[DFT (PBEsol)] PrAgO3 in R-3c: mean atomic volume = 13.1 Å3/atom
[DFT-LDA] Hg4S2SeTe in P-4m2: mean atomic volume = 27.8 Å3/atom
[HSE06+D3(BJ)] C3H6N10O3 in P1, P = 2 GPa: mean atomic volume = 8.7 Å3/atom; vs measured: C3H6N10O3 (P1) at ambient pressure: volume = 9.53 Å³/atom (296 K, diffraction)
[r2SCAN meta-GGA] Zr3Ru2Cu in P4/mmm: mean atomic volume = 17.3 Å3/atom
[r2SCAN+D3(BJ)] ZrTi2Se6 in C2/m, -2% biaxial strain in the (001) plane: mean atomic volume = 23.4 Å3/atom
[PET-OMat-S (machine-learned potential)] LaYIr2Zn in Pmmn, P = 1.5 GPa: mean atomic volume = 21.0 Å3/atom
[HSE06 hybrid DFT] RbInAsH in P63mc: mean atomic volume = 26.6 Å3/atom
[r2SCAN+rVV10] ZnTaNi2 in P4/mmm: mean atomic volume = 12.7 Å3/atom
[DFT (PBEsol)] Mg2Hg3SeSTe3 in C2221: mean atomic volume = 31.0 Å3/atom
[r2SCAN+D3(BJ)] Te2Se in R3m: mean atomic volume = 30.8 Å3/atom
[SevenNet-0 (machine-learned potential)] MnRu3 in Pmmn: mean atomic volume = 13.4 Å3/atom
[vdW-DF3-opt1] Zr2CoRuSi2 in C2/m: mean atomic volume = 15.2 Å3/atom